Calculated properties

With DFT-r2SCAN, we obtain for La₂FeScO₆ (space group No. 123) a DOS near EF (about ±0.2 eV) of 0.183 states/eV per atom, a spin polarization around the Fermi energy of 12.35 % and a largest local spin magnetic moment μ_spin of 3.371 μB.
With rSCAN, we obtain for B2 MgY (space group Pm-3m) a DOS near EF (about ±0.2 eV) of 1.185 states/eV per atom and an average vF of 3.422 10⁵ m/s.
With DFT-r2SCAN, we obtain for Fe3SO6 (space group R3) a DOS near EF (about ±0.2 eV) of 0.509 states/eV per atom, a spin polarization around the Fermi energy of -92.06 % and a largest local spin magnetic moment μ_spin of 3.827 μB.
Calculations on Mn2Ge2Se3Te (space group Pm) with rev-vdW-DF2 yield a DOS near EF (about ±0.2 eV) of 0.274 states/eV per atom, a spin polarization around the Fermi energy of -15.89 % and a largest local spin magnetic moment μ_spin of 4.262 μB.
With revPBE, we obtain for a free-standing 2D crystal of niobium ditelluride a DOS near EF (about ±0.2 eV) of 1.042 states/eV per atom and an average in-plane Young's modulus of the sheet of 53.84 N/m.
With LDA+SOC, we obtain for tetragonal TiRh (-1% biaxial strain in the (110) plane) a DOS near EF (about ±0.2 eV) of 1.271 states/eV per atom and an average vF of 3.482 10⁵ m/s.
With DFT-PBEsol, we obtain for hcp Cu (space group P63/mmc) a DOS near EF (about ±0.2 eV) of 0.319 states/eV per atom and an average vF of 10.13 10⁵ m/s.
Calculations on Ti₃CoPd₂Ge₃ (space group No. 38) with DFT-r2SCAN yield a DOS near EF (about ±0.2 eV) of 0.699 states/eV per atom.
With rev-vdW-DF2, we obtain for BaFeCO₂ (space group No. 123) a DOS near EF (about ±0.2 eV) of 0.368 states/eV per atom, a spin polarization around the Fermi energy of -6.51 % and a largest local spin magnetic moment μ_spin of 2.094 μB.
Calculations on Na₂TlIn (space group No. 216) with MS2 yield a DOS near EF (about ±0.2 eV) of 0.289 states/eV per atom and an average vF of 7.169 10⁵ m/s.
With DFT-r2SCAN, we obtain for Fe₂Ni (space group No. 139) (started as I4/mmm) a DOS near EF (about ±0.2 eV) of 0.689 states/eV per atom, an average vF of 4.206 10⁵ m/s, a spin polarization around the Fermi energy of -58.55 % and a largest local spin magnetic moment μ_spin of 2.848 μB.
With DFT-PBEsol, we obtain for a free-standing 2D crystal of MoSnS₂Se₂ a DOS near EF (about ±0.2 eV) of 0.606 states/eV per atom.
With LAK, we obtain for AuAg₂In₃ (space group No. 42) (remark: doubtful) a DOS near EF (about ±0.2 eV) of 0.286 states/eV per atom.
Calculations on WMoCo₆ (space group No. 187) (+2% uniaxial strain along [11-20]) with vdW-DF2 yield a DOS near EF (about ±0.2 eV) of 0.709 states/eV per atom, a spin polarization around the Fermi energy of -17.49 % and a largest local spin magnetic moment μ_spin of 0.382 μB.
With DFT-PBE, we obtain for NiPt (space group No. 166) (+2.4% uniaxial strain along [0001]) a DOS near EF (about ±0.2 eV) of 1.463 states/eV per atom, an average vF of 3.404 10⁵ m/s, a spin polarization around the Fermi energy of -70.33 % and a largest local spin magnetic moment μ_spin of 0.834 μB. In experiments on unstrained Ni0.5Pt0.5 (alloy, Fm-3m), the ordered moment is 0.28 μB (for Ni, magnetic diffuse neutron scattering).
Calculations on NbMo₃C₂N₂ (space group No. 6) (-2.4% biaxial strain in the (010) plane, other dimensions held) with BLYP yield a DOS near EF (about ±0.2 eV) of 0.290 states/eV per atom, an energy relative to the unstrained structure of 32.70 meV/atom and a ⟨σ∥⟩ (tension positive) of -20.84 GPa.